First-principles data

Pt₂Ga₃ intermetallic (space group P3̄m1, trigonal), (0001) biaxial strain, ε = +0.75%
functional: DFT (PBEsol)
a: 4.275 Å
lattice constant c: 5.178 Å
density: 12.14 g/cc
average nearest-neighbor distance ⟨dNN⟩: 2.521 Å
shortest bond length from Ga to its first coordination sphere: 2.500 Å
largest Ga–ligand distance in the first coordination shell: 3.082 Å
experimental value: unstrained Pt2Ga3 (D5_13, P-3m1): a = 4.22, c = 5.17 Å

calcite CCaO₃ (space group R3̄c, rhombohedral), (0001) biaxial strain, ε = +1.6%
functional: DFT (PBEsol)
a: 5.087 Å
lattice constant c: 16.48 Å
density: 2.699 g/cc
average nearest-neighbor distance ⟨dNN⟩: 1.510 Å
shortest bond length from O to its first coordination sphere: 1.296 Å
largest O–ligand distance in the first coordination shell: 1.296 Å
experimental value: unstrained CCaO3 (calcite, R-3c): a = 4.99, c = 17 Å, density 2.712 g/cm³ (298 K)

B2 AlRh (space group Pm3̄m, cubic), P = 3 GPa
functional: DFT (PBEsol)
a: 2.959 Å
density: 8.328 g/cc
average nearest-neighbor distance ⟨dNN⟩: 2.562 Å
shortest bond length from Rh to its first coordination sphere: 2.562 Å
largest Rh–ligand distance in the first coordination shell: 2.562 Å
ΔV/V0: -1.349 %
experimental value: AlRh (CsCl type, Pm-3m) at ambient pressure: a = 2.99 Å; AlRh (Pm-3m) at ambient pressure: density 8.1 g/cm³ (X-ray)

L12 Ir₃Zr (space group Pm3̄m, cubic)
functional: DFT (PBEsol)
a: 3.935 Å
density: 18.20 g/cc
average nearest-neighbor distance ⟨dNN⟩: 2.783 Å
experimental value: a = 3.94 Å (L1_2)

AlB2-type B₂Sc
functional: r2SCAN meta-GGA
a: 3.143 Å
lattice constant c: 3.524 Å
density: 3.666 g/cc
average nearest-neighbor distance ⟨dNN⟩: 2.053 Å
experimental value: a = 3.148 Å (AlB2 type, X-ray powder diffraction), density 3.665 g/cm³ (AlB2 type, calculated from lattice constants, X-ray)

GaAlP2 (space group I-42d)
functional: DFT (PBEsol)
a: 5.455 Å
lattice constant c: 10.91 Å
density: 3.245 g/cc
average nearest-neighbor distance ⟨dNN⟩: 2.361 Å

Mg₂O₄Si (space group Fd3̄m, cubic)
functional: DFT (PBEsol)
a: 8.077 Å
density: 3.547 g/cc
average nearest-neighbor distance ⟨dNN⟩: 1.785 Å
shortest bond length from Si to its first coordination sphere: 1.673 Å
largest Si–ligand distance in the first coordination shell: 1.673 Å
experimental value: a = 8.08 Å (spinel), density 3.563 g/cm³ (ringwoodite, anhydrous)

antifluorite Mg₂Pb
functional: DFT (PBEsol)
a: 6.827 Å
density: 5.339 g/cc
average nearest-neighbor distance ⟨dNN⟩: 2.956 Å
experimental value: a = 6.836 Å (antifluorite, 298 K), density 5.1 g/cm³ (antifluorite)

Be (space group P63/mmc), at 1.5 GPa
functional: DFT (PBEsol)
a: 2.246 Å
lattice constant c: 3.555 Å
density: 1.928 g/cc
average nearest-neighbor distance ⟨dNN⟩: 2.200 Å
shortest bond length from Be to its first coordination sphere: 2.200 Å
largest Be–ligand distance in the first coordination shell: 2.246 Å
experimental value: Be (P63/mmc) at ambient pressure: density 1850 kg/m³ (at STP); Be (hcp, P63/mmc) at ambient pressure: a = 2.286, c = 3.589 Å (single crystal, 300 K, single-crystal energy-dispersive XRD)

nitratine (NNaO₃), P = 2.5 GPa
functional: r2SCAN meta-GGA
a: 5.007 Å
lattice constant c: 15.60 Å
density: 2.499 g/cc
average nearest-neighbor distance ⟨dNN⟩: 1.467 Å
shortest bond length from Na to its first coordination sphere: 2.310 Å
largest Na–ligand distance in the first coordination shell: 2.310 Å
experimental value: NNaO3 (G0_1 type, R-3c) at ambient pressure: density 2.257 g/cm³; NNaO3 (R-3c) at ambient pressure: a = 5.07, c = 16.822 Å

Cd2HgSeTe2 (space group I-4m2)
functional: DFT (PBEsol)
a: 4.516 Å
lattice constant c: 18.99 Å
density: 6.513 g/cc
average nearest-neighbor distance ⟨dNN⟩: 2.737 Å

rocksalt NTi, P = 7.5 GPa
functional: DFT (PBEsol)
a: 4.171 Å
density: 5.662 g/cc
average nearest-neighbor distance ⟨dNN⟩: 2.086 Å
shortest bond length from N to its first coordination sphere: 2.086 Å
largest N–ligand distance in the first coordination shell: 2.086 Å
ΔV/V0: -2.346 %
experimental value: NTi (Fm-3m) at ambient pressure: a = 4.23 Å; NTi (NaCl type, Fm-3m) at ambient pressure: density 5.44 g/cm³

gamma-MoC (space group P-6m2)
functional: DFT (PBEsol)
a: 2.893 Å
lattice constant c: 2.807 Å
density: 8.809 g/cc
average nearest-neighbor distance ⟨dNN⟩: 2.182 Å
shortest bond length from Mo to its first coordination sphere: 2.182 Å
largest Mo–ligand distance in the first coordination shell: 2.182 Å
experimental value: a = 2.91 Å (γ, hP2), density 8.7 g/cm³ (γ, hexagonal)

LaIrSi3 (space group I4mm)
functional: DFT (PBEsol)
a: 4.255 Å
lattice constant c: 9.814 Å
density: 7.765 g/cc
average nearest-neighbor distance ⟨dNN⟩: 2.524 Å
experimental value: a = 4.282, c = 9.839 Å

ordered CdS₀.₅Te₀.₅ (space group P4̄m2, tetragonal), (001) biaxial strain, ε = -0.75%
functional: DFT (PBEsol)
a: 4.337 Å
lattice constant c: 6.206 Å
density: 5.469 g/cc
average nearest-neighbor distance ⟨dNN⟩: 2.617 Å
shortest bond length from S to its first coordination sphere: 2.563 Å
largest S–ligand distance in the first coordination shell: 2.563 Å

ordered Cd₀.₅Zn₀.₅S (space group R3m, rhombohedral)
functional: DFT (PBEsol)
a: 3.944 Å
lattice constant c: 19.56 Å
density: 4.574 g/cc
average nearest-neighbor distance ⟨dNN⟩: 2.372 Å